Computed values

cubic gallium antimonide was studied in DFT (PBEsol) (remark: doubtful: the k-mesh, or the interpolation on it, may be too coarse), where its bulk modulus K equals 48 GPa. Experimentally, it has a bulk modulus of 56.5 GPa.
Within SCAN, a neutral O-site vacancy (V_O) (next to 2 Ti) in ordered Hf0.5Ti0.5O2 (Pmc21, No. 26) (24-atom cell) is found to have a calculated max. energy gap near E_F of 2.873 eV and a calculated E_gap (HOMO-LUMO) of 0.725 eV. Experimentally, Hf0.5Ti0.5O2 (orthorhombic, Pbcn) has an optical gap of 3.42 eV (film, annealed, indirect allowed transition, XPS Hf:Ti 0.38:0.62, optical absorption).
alpha-quartz germanium oxide (P3221, No. 154) was studied in HSE06@PBE, where its calculated E_g equals 5.29 eV. As measured, it has a band gap of 6.6 eV (hexagonal, quartz type).
beta′-ZnAg (Pm-3m, No. 221) was studied in DFT (PBEsol), where its calculated E_g equals 0.00 eV. Experiment gives ZnAg (phase not stated) a band gap of 0 eV (metallic, no gap).
Within r2SCAN+D3(BJ), PtTe (platinum telluride) (R-3m, No. 166) is found to have a lattice parameter a of 3.962 angstrom and a unit-cell parameter c of 20.11 angstrom. In the lab, it shows a = 3.963, c = 19.983 Å (ZrCl type, monoclinic structure described in idealised rhombohedral symmetry, hexagonal axes).
Sr5Ta2Nb2O15 (P-3m1) was studied in SevenNet-l3i5+D3(BJ) (machine-learned potential), where its C44 equals 28.56 GPa and its maximum zone-centre vibrational frequency of the computational cell equals 868.3 1/cm.
Within MACE-MPA-0 (machine-learned potential), Ca4Hf3ZrS12 (Pm) is found to have an atomic volume of 21.8 Å^3/atom.
Within DFT (PBE), the HgCd2SeTe2(11-20) surface (P3m1, No. 156) (9.0 Å film) is found to have an ionization potential (IP) of 5.22 eV.
the ordered Hf0.5Zr0.5N(11-20) surface (P-6m2, No. 187) (4.7 Å film) was studied in DFT (PBE), where its calculated E_g equals 0.00 eV.
β-silicon carbide was studied in HSE06@PBE, where its calculated E_g equals 2.26 eV. In experiments on it, the band gap is 2.4 eV (3C, 300 K).
Ga4InAlP4As2 (Cm, No. 8) was studied in DFT (PBEsol), where its bulk modulus K equals 76 GPa.
Within DFT (PBEsol), the (110) surface of Pb2SeTe (Pmc21) (12.7 Å film) is found to have an electron affinity χ of 3.93 eV.
Within r2SCAN meta-GGA, a Pt atom occupying an Os lattice site (Pt_Os) in LuOs3B2 (lutetium osmium boride) (P6/mmm, No. 191) (1 in 18) is found to have a lattice parameter a of 5.507 angstrom, a unit-cell parameter c of 3.010 angstrom, an average nearest-neighbor distance at the 4-coordinate dopant site of 2.227 angstrom and a lattice volume change on a per-atom basis of 0.310 %.
A sheet of ε-GaTe (P-6m2) (3 layers) was studied in HSE06@PBE, where its ionization potential (IP) equals 4.97 eV. As measured, GaTe (C2/m) has an ionisation energy of 4.95 eV.
Within HSE06 hybrid DFT, the yttrium niobate(0 0 1) surface (P2/c, No. 13) (13.1 Å film) is found to have a calculated E_g of 4.92 eV. When YNbO4 (C2/c) is measured, the optical gap is 4.4 eV (at an unstated temperature, from Tauc plots of transmittance, on a single crystal).
Within PBEsol+D3(BJ), neutral antisite Al on the As sublattice (Al_As) (site 3 of 7) in Ga4Al3As7 (gallium aluminum arsenide) (Cm, No. 8) (42-atom cell) is found to have a calculated max. energy gap near E_F of 0.455 eV and a calculated E_gap (HOMO-LUMO) of 0.000 eV.